DFT (r2SCAN) predicts that KAu5 (P6/mmm) has an energy of formation of -0.2 eV per atom.

HSE06+D3 gives orthorhombic indium orthovanadate an energy of formation of -2.1 eV per atom.

hybrid DFT (HSE06) predicts that LiBeP (P4/nmm) has an energy of formation of -0.7 eV per atom.

r2SCAN+rVV10 gives Cs2TeOF4 (Cmcm) an energy of formation of -2.5 eV per atom.

HSEsol predicts that copper indium ditelluride (CuInTe2) (I-42d, #122) has an energy of formation of -0.4 eV per atom. In the lab, it shows a formation enthalpy of -107.1 kJ/mol.

DFT (r2SCAN) gives monocalcium ferrite (CaFe2O4) (Cmcm, #63) an energy of formation of -2.1 eV per atom. Experimentally, CaFe2O4 (Pnma) has a formation enthalpy of -363.37 kcal/mol (298 K).

r2SCAN+rVV10 gives germanium(IV) selenide (GeSe2) (Ibam, #72) an energy of formation of -0.3 eV per atom. Experiment gives GeSe2 (P21/c) a formation enthalpy of -102 kJ/mol (by combustion calorimetry in fluorine).

DFT (r2SCAN) gives Bi5Cu4S10 (C2/m) an energy of formation of -0.4 eV per atom.

r2SCANh predicts that PZT 60/40 (Pb5Zr3Ti2O15) (Cm, #8) has an energy of formation of -2.6 eV per atom.

r2SCAN+rVV10 gives L12 lanthanum tristannide (Pm-3m, #221) an energy of formation of -0.6 eV per atom. Experiment gives it a formation enthalpy of -60.25 kcal/mol (AuCu3 type, 298 K, DTA).

PBE0 predicts that HfO8Zr3 (I-42m, #121) has an energy of formation of -3.6 eV per atom.

r2SCAN+rVV10 predicts that O9Sc4Sr3 (R3, #146) has an energy of formation of -3.6 eV per atom.

r2SCANh gives Ca6TiO8 (Fm-3m) an energy of formation of -3.3 eV per atom.

DFT (r2SCAN) predicts that In3MnPt12 (Im-3m, #229) has an energy of formation of -0.4 eV per atom.

DFT (r2SCAN) predicts that KSn2 (P6_3/mmc, #194) has an energy of formation of -0.2 eV per atom.

r2SCAN+rVV10 gives Ca2PbSnTe4 (R-3m, #166) an energy of formation of -1.1 eV per atom.

DFT (r2SCAN) gives Ag7Al3 (Amm2, #38) an energy of formation of 0.0 eV per atom.

DFT (r2SCAN) predicts that InSe3 (P1, #1) has an energy of formation of -0.4 eV per atom.

DFT (r2SCAN) predicts that Te2O5 (P21) has an energy of formation of -1.0 eV per atom.

DFT (r2SCAN) gives Sr2W2N5 (Ima2) an energy of formation of -0.9 eV per atom.

r2SCAN+rVV10 predicts that Pb4SnTl4 (I4/mmm, #139) has an energy of formation of 0.0 eV per atom.

DFT (r2SCAN) predicts that Ga2OTi6 (Fm-3m, #225) has an energy of formation of -0.9 eV per atom.

DFT (r2SCAN) predicts that Na3Sn (I4/mmm, #139) has an energy of formation of -0.2 eV per atom.

HSE06+D3 predicts that In2Se5 (C2/c, #15) has an energy of formation of -0.4 eV per atom.

DFT (r2SCAN) gives B2Co2Sr (I4/mmm, #139) an energy of formation of -0.3 eV per atom.

r2SCAN+rVV10 gives CsDyS2 (P6_3/mmc, #194) an energy of formation of -2.2 eV per atom.

DFT (r2SCAN) gives CoRu5Sc6 (Immm, #71) an energy of formation of -0.5 eV per atom.

hybrid DFT (HSE06) predicts that In2TeO6 (P321) has an energy of formation of -1.4 eV per atom.

DFT (r2SCAN) gives MgIn2SnN4 (I-42m) an energy of formation of -0.3 eV per atom.

hybrid DFT (HSE06) gives Cs2Sb4O11 (C2/m) an energy of formation of -1.5 eV per atom.

DFT (r2SCAN) predicts that alpha-YPS has an energy of formation of -3.5 eV per atom.

DFT (r2SCAN) gives Pd3Si5Sm2 (Ibam, #72) an energy of formation of -0.9 eV per atom.